Simulation summary

DFT-HSE06 gives NaCdAs (space group Pnma, No. 62) a computed least direct gap of 0.23 eV, a computed band gap with spin-orbit coupling of 0.13 eV and a computed least direct gap with spin-orbit coupling of 0.13 eV.
DFT-r2SCAN predicts that KSmP4O12 (space group C2/c, No. 15) has a volume of 13 Å³ per atom. Experimentally, it has a volume of 13.39 Å³/atom (diffraction).
DFT-r2SCAN gives K2Mg2Ge2O7 (space group P-31m, No. 162) a nearest neighbours (Ge–O) of 1.75 Å, a nearest neighbours (Mg–O) of 2.11 Å and a nearest neighbours (K–O) of 2.80 Å.
DFT-r2SCAN predicts that La2Ni4P3 (space group I-4m2) has a states at the Fermi level of 0.28 per eV per atom.
r²SCAN+rVV10 predicts that CoIrBi6 (space group C2/m) has a nearest neighbours (Co–Bi) of 2.61 Å and a nearest neighbours (Ir–Bi) of 2.69 Å.
r²SCAN+rVV10 gives Rb3Nb6SBr17 (space group C2/c, No. 15) an energy above hull of 0.0 meV/atom, a cohesive energy of 3.99 eV/atom and a density of 4.87 g/cm³.
DFT-r2SCAN gives Pt8Ge (space group I4/mmm, No. 139) a computed band gap with spin-orbit coupling of 0.00 eV.
DFT-r2SCAN predicts that LaFeAl11 (space group C2/m) has a net magnetic moment of 0.0 μB per atom.
r²SCAN+rVV10 shifted to the HSE06 gap gives C16H12FeN8 (space group C2/c, No. 15) a refractive index at long wavelengths of 1.85, an electronic permittivity of 3.42, a refractive index at 589 nm of 1.94, a birefringence at long wavelengths of 0.314, a birefringence at 589 nm of 0.381 and an onset of direct absorption at 1 per μm of 2.76 eV.
r²SCAN+U gives Rb2BaV3F12 (space group C2/m, No. 12) a formation energy of -3.3 eV per atom.
DFT-r2SCAN gives LaIrPN (space group P4/nmm, No. 129) a states at Fermi level with spin-orbit coupling of 0.21 per eV per atom and a cohesive energy with spin-orbit coupling of 5.89 eV/atom.
DFT-r2SCAN gives MnPtSi (space group Pnma, No. 62) a resistivity times mean free path along worst axis of 28.3 ×10⁻¹⁶ Ω m² and a spin polarisation of current of 49 %.
DFT-r2SCAN gives NbNi9Al2 (space group P4/mmm, No. 123) a plasma frequency of 2.48 eV, a rms Fermi velocity of 2.36 ×10⁵ m/s, a resistivity times mean free path of 25.8 ×10⁻¹⁶ Ω m², a lowest plasma frequency of 2.13 eV, a highest plasma frequency of 2.63 eV and a resistivity times mean free path along best axis of 22.5 ×10⁻¹⁶ Ω m².
r²SCAN+rVV10 predicts that Ba2InN (space group Cmcm, No. 63) has a resistivity times mean free path along worst axis of 89.0 ×10⁻¹⁶ Ω m².
DFT-HSE06 gives InPuSn2Br8 (space group P2/m) a computed band gap of 2.0 eV.
DFT-r2SCAN gives ScMn6Sn6 (space group P6/mmm, No. 191) a largest spin moment within a sphere of 3.57 μB and a best other order less best altermagnet of -101 meV per magnetic atom. In the lab, ScMn6Sn6 (P6/mmm) shows an ordered moment of 2.15 μB (powder, for Mn, 2 K, neutron diffraction).